DFT results

At the r2SCAN+D3(BJ) level, HfZrTiO6 in P3m1 shows a volume of 13.2 Å^3/atom. According to DFT-HSE06, AlLaRu2Ge2 in P4mm has a volume of 19.4 Å^3/atom. At the DFT-r2SCAN level, Zn4S3O in P-43m shows a volume of 17.4 Å^3/atom. In experiments on HfN (Fm-3m), the volume is 11.53 Å³/atom (diffraction). According to AM05, B1 hafnium(III) nitride has a volume of 11.3 Å^3/atom. At the DFT-r2SCAN level, Cu2HfBr6 in R-3 shows a volume of 28.0 Å^3/atom. At the r2SCAN+D3(BJ) level, ordered Sr0.5Ca0.5I2 in P2/m (biaxially strained by -1% in the (100) plane) shows a volume of 42.6 Å^3/atom. At the BEEF-vdW level, LiYPdSn in F-43m shows a volume of 19.4 Å^3/atom. According to DFT-r2SCAN, Pb5Sn2S5Se2 in R3m has a volume of 26.8 Å^3/atom. According to r2SCAN+rVV10, MgHgBeS3 in Imm2 has a volume of 20.4 Å^3/atom. At the PET-OMat-S (machine-learned potential) level, ScPd2InGa2 in P-3m1 shows a volume of 17.9 Å^3/atom. According to mBEEF, BaSr2CaSe4 in P2/m has a volume of 31.8 Å^3/atom. According to DFT (LDA), stannite Cu2HgSiTe4 has a volume of 26.5 Å^3/atom. According to DFT (LDA), SrAgO2 in P4/mmm (-0.8% [001] uniaxial strain) has a volume of 14.0 Å^3/atom. According to DFT-r2SCAN, AlB4N5 in I-4m2 (biaxially strained by -1.5% in the (001) plane) has a volume of 6.5 Å^3/atom. At the HISS level, HfV3P2 in I4mm (biaxially strained by +1.5% in the (110) plane) shows a volume of 14.0 Å^3/atom. As measured, RbCuO (I4/m) has a volume of 22.12 Å³/atom (diffraction). According to HSE12s, RbCuO in Cmcm has a volume of 24.1 Å^3/atom. At the r2SCAN+SOC level, AuCuGa2Se4 in I-42m shows a volume of 23.1 Å^3/atom. At the PET-OMat-S (machine-learned potential) level, magnesium metastannate (MgSnO3) in P21/m (-0.8% [010] uniaxial strain) shows a volume of 13.6 Å^3/atom. At the PET-OMat-S (machine-learned potential) level, V2Al in Cmcm (under 9 GPa) shows a volume of 13.3 Å^3/atom. At the DFT-PBEsol level, CsAuS in Cmcm shows a volume of 32.4 Å^3/atom. At the SCAN+rVV10 level, YAg4Ga in F-43m shows a volume of 18.9 Å^3/atom. At the DFT-PBEsol level, silicon monoarsenide (SiAs) in I4mm shows a volume of 18.1 Å^3/atom. According to PET-OMAD-S (machine-learned potential), BaCuZnIn in R3m has a volume of 25.5 Å^3/atom. According to DFT (LDA), tantalum diphosphide (TaP2) in P6/mmm has a volume of 14.1 Å^3/atom. At the BEEF-vdW level, ordered Ta3.5Nb0.5Pt in Amm2 shows a volume of 17.8 Å^3/atom. According to DFT-PBEsol, In3GaN2As2 in Cm (-1% biaxial strain in the (010) plane) has a volume of 19.4 Å^3/atom. At the DFT-r2SCAN level, Ti2Rh in I4/mmm (-3% [001] uniaxial strain) shows a volume of 15.0 Å^3/atom. At the rVV10 level, As2OSeS in P1 (biaxially strained by -0.8% in the (010) plane) shows a volume of 21.8 Å^3/atom. At the PET-OMat-S (machine-learned potential) level, PbSi8C in R3m shows a volume of 19.9 Å^3/atom. According to DFT (LDA), Al6P3As2Sb in P3m1 has a volume of 22.1 Å^3/atom. According to HSE06+D3(BJ), WRe2S5Te in Cm has a volume of 18.0 Å^3/atom. According to MACE-MPA-0 (machine-learned potential), Pb3Hf2ZrO9 in P3m1 has a volume of 14.9 Å^3/atom.